Simulation summary

BiTaO4 (space group P2/c)
functional: r²SCAN
formation enthalpy: -2.40 eV/atom

C-type Er₂Si₂O₇
functional: r²SCAN
remark: 4f moments left out
magnetic moment: 0.00 μB per atom

tetragonal Nb₃Zr₂ (space group I4/mmm), wavelength: 633, thickness: 10
functional: PBE, for the best-conducting or the mean polarisation
ħω_p of the lowest plasmon (most conductive polarisation or polarisation average): 11.97 eV

tetragonal MgSc₂H₂ (space group I4/mmm)
functional: r²SCAN
plasma energy ħω_p (r2SCAN): 3.44 eV
r2SCAN resistivity of a square wire of width 8 nm at 300 K: 26.2 μΩ cm
resistivity due to phonon scattering at 77 K, calculated with Ziman's formula: 2.56 μΩ cm
phonon-limited temperature coefficient of resistivity α (r2SCAN, 300 K): 0.397 % per K
electron transport lifetime τ_tr at 300 K (Drude model, r2SCAN): 18.7 fs
resistivity ratio of the least conductive to the most conductive direction at the r2SCAN level: 2.69

cubic TlNa₂SbS₃ (space group P2₁3)
functional: r²SCAN+rVV10
density ρ: 4.52 g/cc
energy relative to the most stable decomposition products: -7 meV per atom
cohesive energy E_c: 3.23 eV/atom

rhombohedral SnCsAs₃O₆ (space group R3)
functional: G0W0 with spin-orbit coupling
calculated energy gap: 5.50 eV

tetragonal Rh₂LaSi₂ (space group I4/mmm)
functional: r²SCAN
ρ(300 K): 23.9 μΩ cm

monoclinic TlNaO (space group Cm)
functional: r²SCAN+rVV10
formation enthalpy: -1.09 eV/atom

BaPd2Sn2 (space group P4/nmm)
functional: r²SCAN
V/N: 24.5 Å^3/atom

rhombohedral Sc₂MgO₄ (space group R3m)
functional: HSE06
calculated minimum direct energy gap: 5.89 eV

orthorhombic SnBa₂ (space group Pnma)
functional: r²SCAN+rVV10, averaged at 300 K
avg. m_h*: 0.39 m_0

cubic Na3PSe4 (space group I-43m)
functional: r²SCAN+rVV10
calculated Kane parameter E_p for the transition across the lowest direct bandgap: 0.00 eV

orthorhombic PbI₂ (space group Pnnm)
functional: r²SCAN+rVV10
remark: without LO-TO splitting
ω_max(Γ): 113 cm⁻¹
experiment: PbI2 (P-3m1): highest zone-centre phonon 93.97 cm⁻¹ (film, Raman spectroscopy)

Gd2S3-type Sc₂O₃
functional: G₀W₀@r²SCAN
smallest vertical quasi-particle gap at the G₀W₀ level with an r²SCAN reference: 4.53 eV
energy of the minimum direct gap above E_g in r²SCAN-based G₀W₀: 0.00 eV
experiment: Sc2O3 (Ia-3): band gap 5.9 eV (single crystal)

rhombohedral ZrBa₄O₆ (space group R3̄c), temperature: 300
functional: Boltzmann equation in r²SCAN
average κ_L (r2SCAN, 300 K): 2.04 W/m·K
lowest principal lattice thermal conductivity at 300 K from the phonon Boltzmann equation with r2SCAN force constants: 1.75 W/m·K
κ_L,max/κ_L,min at 300 K (r2SCAN, BTE): 1.50
mean ratio of phonon line width to phonon frequency at 300 K (DFT-BTE, r2SCAN): 3.3 %
relative coherence contribution to the lattice thermal conductivity at 300 K (BTE, r2SCAN): 19 %

monoclinic Ti₂O₃F₂·4H₂O (space group C2/m)
functional: r²SCAN+rVV10
formation enthalpy: -1.93 eV/atom

Zn2Si2O3(BO3)2 (space group P-4)
functional: r²SCAN+rVV10
remark: without LO-TO splitting
ω_max(Γ): 1488 cm⁻¹

chalcopyrite ZnGeAs₂
functional: r²SCAN+rVV10
frequency of the lowest Γ-point optical mode: 73 cm⁻¹
highest phonon frequency at Γ with the non-analytical term correction: 286 cm⁻¹

tetragonal AlScGe (space group P4/nmm)
functional: r²SCAN
V/N: 17.9 Å^3/atom

trigonal ZnCl₂ (space group P3₁21)
functional: PBEsol
formation enthalpy: -1.17 eV/atom
experiment: ZnCl2 (phase not stated): formation enthalpy -1.4347 eV/atom (298.15 K)

monoclinic BeP₂O₆ (space group Cc)
functional: r²SCAN+rVV10
formation enthalpy: -2.50 eV/atom

orthorhombic PtSiS (space group Pmn2₁)
functional: r²SCAN
V/N: 16.8 Å^3/atom

monoclinic Ti₃Se₂S₄ (space group C2/m)
functional: r²SCAN
density ρ: 3.71 g/cc
energy relative to the most stable decomposition products: 4 meV per atom
cohesive energy E_c: 4.87 eV/atom

rhombohedral LiHCl₂ (space group R3̄m)
functional: vdW-DF-cx
magnetic moment: 0.00 μB per atom